Calculated properties

At the PET-MAD-S 1.6 (machine-learned potential) level, Ca3Ag3BiP2 [P-6] shows a GH of 34.54 GPa, a polycrystalline Young's modulus (Hill) of 86.68 GPa, an elastic constant C11 of 102.5 GPa, an elastic constant C12 of 39.13 GPa, an elastic constant C13 of 35.01 GPa and an elastic constant C33 of 106.8 GPa.

At the PBEsol level, Sn5InAg [P4/mmm, #123] shows a lowest zone-center optical phonon frequency (negative if imaginary) of 27.03 1/cm.

At the HSE06+D3(BJ) level, As6S2Te7 [C2/m, #12] shows a calculated Eg^dir of 0.432 eV.

At the AM05 level, ordered PbS0.25Se0.25Te0.5 [Imma, #74] shows a calculated bandgap energy of 0.6 eV.

According to r²SCAN, MoAlO2 [R-3m] has a density ρ of 5.848 g/cm^3, a mean nearest-neighbour (NN) spacing of 1.948 angstrom, an a-axis lattice constant of 2.788 angstrom, a cell length c of 19.61 angstrom and an average nearest-neighbor distance at the 2-coordinate Al site of 1.892 angstrom.

At the HSE06 level, ZnSe [P63mc, #186] (started as P63mc (form 1)) shows a calculated bandgap energy of 2.5 eV. Experiment gives ZnSe (F-43m) a band gap of 2.58 eV (298 K, direct).

According to TM, Co2W [Fd-3m, #227] has a total magnetic moment per atom of 0.5 μB/atom.

According to PBEsol, ordered GaAs0.875Sb0.125 [R3, #146] has a calculated bandgap energy of 0.0 eV.

According to HSE06, ordered Ta0.5Nb0.5Mo6 [R-3, #148] (+1.5% biaxial strain in the (0001) plane, other dimensions held) has a density of states within about 0.4 eV of the Fermi energy of 0.418 states/eV per atom.

At the vdW-DF3-opt2 level, ordered TaMo0.5W0.5SiC3 [Cm, #8] (+2.4% biaxial strain in the (001) plane) shows a density of states within about 0.4 eV of the Fermi energy of 0.436 states/eV per atom.

At the r²SCAN level, TaRb3CO8 [Cm, #8] shows a volume per atom of 17 Å3/atom.

According to HSE06+D3(BJ), Y2SeO5 [Aem2, #39] has a calculated Eg^dir of 4.633 eV.

At the PBEsol level, ordered ScTe0.75Se0.25 [Fm-3m, #225] shows a formation enthalpy of -1.2 eV/atom.

According to PBEsol+DMFT, TaMoN [P4/nmm] has a maximum dynamically screened moment of a d shell in the paramagnetic state of 0.029 μB, a largest unscreened (instantaneous) d-shell local moment of 1.710 μB and an effective mass enhancement of 1.052.

According to TASK, MnCu2SiSSe3 [Cm, #8] has an electron band mass of 1.63 m_e.

At the r²SCAN level, Li2HAsS4 [P1, #1] shows a calculated Eg^dir of 2.339 eV.

According to r²SCAN, AuSi2 [Pbca, #61] has a calculated bandgap energy of 0.0 eV.

According to r²SCAN, ordered In1.5Ga0.5S2Te [Cm, #8] (at 1.5 GPa) has an a-axis lattice constant of 13.36 angstrom, a cell parameter along the b axis of 3.974 angstrom, a cell length c of 11.56 angstrom, a density ρ of 4.740 g/cm^3, a mean nearest-neighbour (NN) spacing of 2.457 angstrom and a shortest Te–neighbor distance in the first coordination shell of 2.620 angstrom.

At the HSE06 level, HgTe [P63/mmc] (remark: doubtful: it includes the strain energy of another functional's geometry) shows a formation enthalpy of -0.1 eV/atom. In experiments on HgTe (F-43m), the formation enthalpy is -7.6 kcal/mol, or -0.165 eV/atom (298 K).

At the r²SCAN level, TiSrO3 [R3m, #160] shows a calculated Eg^dir of 2.931 eV. Experiment gives TiSrO3 (cubic perovskite) a smallest direct gap of 3.75 eV (298 K, Gamma-Gamma).

According to MACE-MPA-0 (machine-learned potential), Cd2Ni3Pd3 [Pmmm, #47] has a volume per atom of 15 Å3/atom.

According to BEEF-vdW, MnIrO4 [P21] (remark: doubtful) has a density of states within about 0.4 eV of the Fermi energy of 0.463 states/eV per atom, a spin polarization P close to the Fermi level of 42.76 % and a largest atomic spin magnetic moment of 2.929 μB.

At the r2SCAN+D3(BJ) level, ordered GaTe0.5Se0.5 [P-6m2, #187] shows a calculated Eg^dir of 0.613 eV. In the lab, GaTe0.5Se0.5 (alloy, monoclinic, C2/m) shows a band gap of 1.8 eV (nanostructure, photoluminescence).

At the AM05 level, Fe3NiSi4 [R3] (at 7.5 GPa) shows a density of states within about 0.2 eV of the Fermi energy of 0.562 states/eV per atom, a spin polarization P close to the Fermi level of -54.50 % and a largest atomic spin magnetic moment of 0.634 μB.